DFT results

NbS6TiV (Cm, monoclinic), uniaxially strained by -2.25% along [010], zero transverse strain by DFT-LDA => net magnetic moment μ 0.0 Bohr magnetons per atom
tantalum trialuminide (Fm-3m, cubic) by r2SCAN meta-GGA => heat of formation 0.2 eV atom⁻¹; vs experiment: TaAl3 (I4/mmm): formation enthalpy -95.3 kJ/mol (298 K, Knudsen effusion mass spectrometry)
F6Sr2Zn (I4/mmm, tetragonal) by DD-r2SCANH => calculated energy band gap 9.7 eV
Be3ZnS3Te (Pm) by TASK => optical absorption threshold at 10 per micron 4.836 eV, optical reflectivity at a wavelength of 589 nm 16.27 %, refractive index at 589 nm 2.352, k at 589 nm 0.000, refractive index at 193 nm 3.186, k at 193 nm 1.094
MgZnO2 (C2/m), at 8 GPa by HSE06 hybrid DFT => calculated energy band gap 4.2 eV; vs experiment: MgZnO2 (alloy, P63mc): band gap 4.5 eV (film)
NbRe2S4Se2 (P3m1, trigonal) by r2SCAN+D3(BJ) => heat of formation -0.6 eV atom⁻¹
BaFLuTe2 (P4/mmm, tetragonal) by GGA-PBEsol (remark: without LO-TO splitting) => top zone-centre optical mode 376 cm-1
bismuth sulfide (Pccn, orthorhombic), under biaxial strain of +0.8% in the (001) plane by HSE06 hybrid DFT => calculated minimum direct band gap 2.480 eV; vs experiment: Bi2S3 (Pnma): smallest direct gap 1.7 eV (electrodeposited film)